According to vdW-DF-C09, ordered InTe0.5Se0.25S0.25 in P3m1, #156 (+0.75% (0001) biaxial strain) (remark: doubtful: the gap is so narrow that the bands may be crossed or inverted) has a calculated band gap of 0.08 eV.
At the r2SCAN meta-GGA level, MnSrSb2 in I-4m2, #119 (external pressure of 8 GPa) shows a largest spin moment on one atom of 3.955 μB. Experimentally, MnSrSb2 (orthorhombic Pnma) at ambient pressure has an ordered moment of 3.8 μB (for Mn, neutron diffraction).
At the HSE06 hybrid DFT level, YLuO3 in P3m1 (+2.4% biaxial strain in the (0001) plane) shows a calculated smallest direct gap of 5.696 eV.
At the r2SCAN meta-GGA level, WTeO6 in P4mm, #99 shows an electron effective mass of 0.28 m_e.
At the HSE06@PBE level, NaLaHf2O6 in Amm2 (at 4 GPa) shows a calculated band gap of 5.60 eV.
According to r2SCAN meta-GGA, SnCdS2 in P4mm, #99 (remark: doubtful) has a density of states within about 0.2 eV of the Fermi level of 0.064 states/eV per atom.
According to GFN1-xTB (tight binding), ordered In0.5Al0.5P in P-4m2, #115 has a volume of 23.8 Å³/atom.
At the DFT (PBEsol) level, a sheet of W2SSe3 (remark: doubtful) shows an electron affinity of 3.74 eV.
According to DFT (PBE), ScGa4AlN6 in Cm has a shear modulus (Hill average) of 85.36 GPa, a Young's modulus (Hill average) of 219.0 GPa, a Poisson's ratio (Hill average) of 0.283, a longitudinal speed of sound in a polycrystal of 7.498 km/s and a transverse speed of sound in a polycrystal of 4.128 km/s.
According to RPBE, FeMn3P4 in Pm, #6 (remark: doubtful: it includes the strain energy of another functional's geometry) has a formation energy of -0.56 eV/atom.
At the DFT (PBE) level, PdMn in P4/mmm (on the lattice of NiMn) (remark: doubtful) shows a mean Fermi velocity of 4.441 10⁵ m/s.
According to MACE-MPA-0 (machine-learned potential), HfPb2GeN4 in Cm, #8 (+2% uniaxial strain parallel to [100]) has an energy relative to the unstrained cell of 2.019 meV/atom and a uniaxial stress, positive in tension of 1.904 GPa.
According to SCAN, InY3N4 in I4/mmm, #139 has an electron effective mass of 0.22 m_e.
At the DFT-LDA level, MoTiS4 in P-6m2, #187 (remark: doubtful: it includes the strain energy of another functional's geometry) shows a formation energy of -1.20 eV/atom.
At the rev-vdW-DF2 level, CrWP2I2 in P-6m2, #187 shows a volume of 20.0 Å³/atom.
At the SevenNet-0 (machine-learned potential) level, gray tin (Sn) shows a volume of 36.6 Å³/atom. In experiments on it, the volume is 34.19 Å³/atom (diffraction).
At the DFT (PBEsol) level, CsRb3Se6 in Cm (-3% biaxial strain in the (001) plane) shows a lattice constant a of 10.70 Å, a lattice constant b of 7.465 Å, a lattice constant c of 8.048 Å, a density of 4.460 g/cm³, a mean distance to the nearest neighbour of 2.799 Å and a shortest distance from Rb to its first shell of neighbours of 3.319 Å.
According to PBE0@PBE, Mg4Ga2O7 in P63/mmc (at 16 GPa) has a calculated smallest direct gap of 5.700 eV.
At the r2SCAN meta-GGA level, InCd2SbO2 in I4/mmm, #139 shows a density of states within about 0.2 eV of the Fermi level of 0.121 states/eV per atom.
At the PET-OMat-S (machine-learned potential) level, CoNi3Ge2Si2 in Pmm2 (-3.6% uniaxial strain along [010]) shows a volume of 12.3 Å³/atom.
At the DFT (PBE) level, CoLi4F7 in F-43m, #216 (+0.75% (001) biaxial strain) (remark: doubtful: the cells may differ in a second way, such as a distortion that only some of them made, so their differences needn't come from the stated change) shows a mean distance to the nearest neighbour of 1.857 Å, a shortest distance from Li to its first shell of neighbours of 1.789 Å, a longest distance from Li to its first shell of neighbours of 1.910 Å and a strain normal to the (001) plane of -1.083 %.
At the r2SCAN+rVV10 level, chalcopyrite CdGeP2 in I-42d, #122 shows an electron effective mass of 0.10 m_e.
At the r2SCAN meta-GGA level, ZrFe2Si2 in I4/mmm, #139 (-1.2% (001) biaxial strain) shows a density of states within about 0.2 eV of the Fermi level of 0.806 states/eV per atom.
According to SevenNet-l3i5+D3(BJ) (machine-learned potential), Si11GeN16 in P1 has a bulk modulus of 219 GPa.
At the PET-OMat-S (machine-learned potential) level, Sn2CaCdCu4S8 in P-42m, #111 shows a bulk modulus of 60 GPa.
At the PET-OMAD-S (machine-learned potential) level, Al8CuRuMo2 in Pmm2, #25 shows a formation energy of -0.11 eV/atom.
At the revTPSS level, SnCaSe2 in R-3m, #166 shows an electron effective mass of 0.21 m_e.
At the MACE-MPA-0 (machine-learned potential) level, Al4B4P5As3 in P3m1, #156 shows a volume of 16.9 Å³/atom.
At the DFT-LDA level, Ge2SbS2I3 in Cmcm, #63 (external pressure of 0.5 GPa) shows an electron effective mass of 0.21 m_e.
At the PET-OMat-S (machine-learned potential) level, a 2D form of MoS2 (uniaxial strain εxx = +3%, x ∥ shortest lattice vector) (remark: without LO-TO splitting) shows a highest zone-center phonon of 455 cm-1.
At the TPSS level, WTaCSi in R3m, #160 shows a density of states within about 0.2 eV of the Fermi level of 0.710 states/eV per atom.
At the SCAN level, CsCl-type CoSi shows a density of states within about 0.2 eV of the Fermi level of 0.285 states/eV per atom, a mean Fermi velocity of 4.014 10⁵ m/s, a spin polarisation near the Fermi level of -38.07 % and a largest spin moment on one atom of 0.926 μB.